Computed values

Calculations on WRu4Al3 intermetallic (P4/mmm) with SCAN yield an electronic DOS in a window of about ±0.2 eV centered on the Fermi energy of 0.291 states/eV per atom.
With DFT-PBEsol, we obtain for Sc4BiTe4 (C2/m) an electronic DOS in a window of about ±0.2 eV centered on the Fermi energy of 0.342 states/eV per atom.
Calculations on ScHfW4 (F-43m) with DFT (LDA) yield an electronic DOS in a window of about ±0.2 eV centered on the Fermi energy of 0.632 states/eV per atom.
With DFT-r2SCAN, we obtain for Ca3Ni2O5 (calcium nickel oxide) (Immm) an electronic DOS in a window of about ±0.2 eV centered on the Fermi energy of 0.236 states/eV per atom and a maximum spin magnetic moment on a single atom of 0.000 μB.
With HISS, we obtain for Ta2MoCO2 (Pm) (on the lattice of Ta2MoCN2) an electronic DOS in a window of about ±0.2 eV centered on the Fermi energy of 0.393 states/eV per atom.
With DFT-HSE06, we obtain for TiNi4Cu intermetallic (F-43m) (remark: doubtful) an electronic DOS in a window of about ±0.2 eV centered on the Fermi energy of 0.400 states/eV per atom.
Calculations on dihafnium sulfide (Hf2S) (P6_3/mmc) (+1.2% uniaxial strain along [11-20]) with SCAN (remark: doubtful) yield an electronic DOS in a window of about ±0.2 eV centered on the Fermi energy of 0.421 states/eV per atom.
With DFT-PBEsol, we obtain for Ga3Al2N3P2 (R3m) an electronic DOS in a window of about ±0.2 eV centered on the Fermi energy of 0.080 states/eV per atom.
In experiments on unstrained Fe3Ga (Fm-3m), the ordered moment is 2.5 μB (for Fe). Calculations on L12 Fe3Ga (+1% biaxial strain in the (001) plane) with LAK yield an electronic DOS in a window of about ±0.2 eV centered on the Fermi energy of 0.619 states/eV per atom, an average Fermi velocity of 3.711 10⁵ m/s, a degree of spin polarisation around EF of -46.08 %, a maximum spin magnetic moment on a single atom of 2.824 μB, a strain energy of 0.130 meV per atom and a mean in-plane stress σ∥ (positive = tensile) of -0.050 GPa.
Measurements on Fe (Im-3m) at ambient pressure find a shear modulus of 81 GPa (industrial pure iron) and a Young's modulus of 211.9 GPa (single crystal, resonant ultrasound at room temperature). With DFT-PBEsol, we obtain for Fe (Fm-3m) (at 2.5 GPa) (remark: doubtful) an electronic DOS in a window of about ±0.2 eV centered on the Fermi energy of 1.582 states/eV per atom, an average Fermi velocity of 3.811 10⁵ m/s, a VRH shear modulus G of 200.3 GPa, a Hill Young's modulus EH of 500.4 GPa, a C11 of 490.4 GPa and a C12 of 252.8 GPa.
Calculations on LaCuTe (lanthanum copper telluride) (P4/nmm) with HISS yield an electronic DOS in a window of about ±0.2 eV centered on the Fermi energy of 0.139 states/eV per atom.
With r2SCAN+SOC, we obtain for Ta2Os (P-3m1) an electronic DOS in a window of about ±0.2 eV centered on the Fermi energy of 0.362 states/eV per atom.
Calculations on TaVMoRh intermetallic (F-43m) with PBEsol+SOC yield an electronic DOS in a window of about ±0.2 eV centered on the Fermi energy of 1.203 states/eV per atom.
With r2SCAN+D3(BJ), we obtain for MoSi2-type Ti2Pd (-4.5% biaxial strain in the (100) plane, other dimensions held) an electronic DOS in a window of about ±0.2 eV centered on the Fermi energy of 0.568 states/eV per atom, an average Fermi velocity of 4.471 10⁵ m/s, a strain energy of 78.17 meV per atom and a mean in-plane stress σ∥ (positive = tensile) of -19.68 GPa.
Calculations on Mg6InAl (P4/mmm) with DFT-PBEsol (remark: doubtful: the k-mesh, or the interpolation on it, may be too coarse) yield an electronic DOS in a window of about ±0.2 eV centered on the Fermi energy of 0.395 states/eV per atom.
With WC, we obtain for SrZn5 intermetallic (F-43m) an electronic DOS in a window of about ±0.2 eV centered on the Fermi energy of 0.366 states/eV per atom.
Calculations on Sc2PBi (P6_3/mmc) with WC yield an electronic DOS in a window of about ±0.2 eV centered on the Fermi energy of 0.518 states/eV per atom.
With TM, we obtain for NiCuIn (Imma) (on the lattice of NiAuIn) an electronic DOS in a window of about ±0.2 eV centered on the Fermi energy of 0.460 states/eV per atom and a maximum spin magnetic moment on a single atom of 0.000 μB.
Calculations on MgFeF6 (magnesium iron fluoride) (R-3) (+0.8% biaxial strain in the (0001) plane) with DFT-r2SCAN (remark: doubtful: two programs disagree under PBEsol) yield an electronic DOS in a window of about ±0.2 eV centered on the Fermi energy of 0.601 states/eV per atom and a degree of spin polarisation around EF of 100 %.
With vdW-DF3-opt2, we obtain for titanium(III) oxide (Ti2O3) (Immm) an electronic DOS in a window of about ±0.2 eV centered on the Fermi energy of 0.496 states/eV per atom.
With rSCAN, we obtain for Heusler FeCo2Ga (+2.4% biaxial strain in the (001) plane) an electronic DOS in a window of about ±0.2 eV centered on the Fermi energy of 0.454 states/eV per atom, an average Fermi velocity of 4.449 10⁵ m/s, a degree of spin polarisation around EF of -18.98 % and a maximum spin magnetic moment on a single atom of 2.936 μB.
With DFT-r2SCAN, we obtain for CuGeAsTe (R3m) an electronic DOS in a window of about ±0.2 eV centered on the Fermi energy of 0.267 states/eV per atom and an average Fermi velocity of 4.414 10⁵ m/s.
Calculations on RuAg3 intermetallic (P-6m2) with DFT-PBEsol yield an electronic DOS in a window of about ±0.2 eV centered on the Fermi energy of 0.772 states/eV per atom, a degree of spin polarisation around EF of 3.34 %, a VRH shear modulus G of 51.47 GPa, a Hill Young's modulus EH of 139.1 GPa, a C11 of 258.1 GPa and a C12 of 140.5 GPa.
With DFT-HSE06, we obtain for OsCuAl intermetallic (P4/nmm) an electronic DOS in a window of about ±0.2 eV centered on the Fermi energy of 0.418 states/eV per atom, a VRH shear modulus G of 106.4 GPa, a Hill Young's modulus EH of 269.4 GPa, a C11 of 367.1 GPa, a C12 of 130.1 GPa and a C13 of 144.1 GPa.